First-principles data

| formula | symmetry | system | method | theoretical Eg [eV] | measured |
|---|---|---|---|---|---|
| AgCuHfSe3 | Cmcm | on the lattice of InCuHfSe3 | HSE03 | 0.6 | - |
| MgPt2Al | I4/mmm | on the lattice of MgPt2In | HSE06 hybrid DFT | 0.0 | - |
| Mn2PtGe | P4/mmm, #123 | - | PBEsol+DMFT | 0.0 | - |
| Co3TlAl2 | P4/mmm, #123 | fixed Co3GeAl2 cell | DFT (PBEsol) | 0.0 | - |
| MgCd2S3 | P-3m1 | -1% biaxial strain in the (0001) plane | DFT (PBEsol) | 0.8 | - |
| Ca5Mg | P4/mmm, #123 | - | HSEsol | 0.0 | - |
| Ba2CuAu | P63/mmc | +0.75% uniaxial strain along [1-100] | HSE06 hybrid DFT | 0.0 | - |
| Ir2NiAg2 | R-3m, #166 | - | r2SCAN+rVV10 | 0.0 | - |
| CaAg4P2 | Cmmm, #65 | ε_biax = +0.8% in the (001) plane | HSE06 hybrid DFT | 0.0 | - |
| BaRh2Sn | R-3m, #166 | uniaxial strain ε = +1.5% along [0001] | DFT-LDA | 0.0 | - |
| ZrSn2S2Se4 | C2/m, #12 | at 1 GPa | r2SCAN+D3(BJ) | 0.5 | - |
| InAlN2 | R-3m | at 10 GPa | r2SCAN-L | 2.5 | Al0.5In0.5N (alloy, wurtzite, P63mc): optical gap = 2.56 eV (film, sputtered on sapphire, degenerate n-type 10^20-10^21 cm-3, Burstein-Moss shifted) |
| Al2WO6 | P-31m, #162 | at 10 GPa | HSE06 hybrid DFT | 3.9 | - |
| Mg3AlGaSe6 | R3m, #160 | uniaxial strain ε = +3% along [1-100] | HSE06+D3(BJ) | 0.6 | - |
| InGa2Al2As5 | I-4m2, #119 | - | HSE06 hybrid DFT | 1.5 | - |
| Y6SbAs3Se2 | C2, #5 | - | r2SCAN meta-GGA | 0.0 | - |
| TiFe2Si | Fm-3m | - | HSE06 hybrid DFT | 1.9 | TiFe2Si (full Heusler L2_1, Fm-3m): band gap = 0.4 eV (film, 300 K, optical absorption) |
| indium niobate | P2/c, #13 | - | r2SCAN0 | 5.9 | - |
| CsKSe | P4/nmm | - | MS-B86bl | 2.5 | - |
| SrCa2NP | P4/mmm, #123 | - | HSE12 | 1.5 | - |
| Ga4SnSb2Te | I-42m | at 4 GPa | Hartree-Fock | 6.0 | - |
| CdGaSbSe | R3m, #160 | - | HSE06 hybrid DFT | 0.9 | - |
| La2Sc3P4As | Imm2, #44 | ε_biax = +1.6% in the (010) plane | DFT (PBEsol) | 0.0 | - |
| TiSnPtSe6 | P312, #149 | at 3 GPa | r2SCAN0 | 1.3 | - |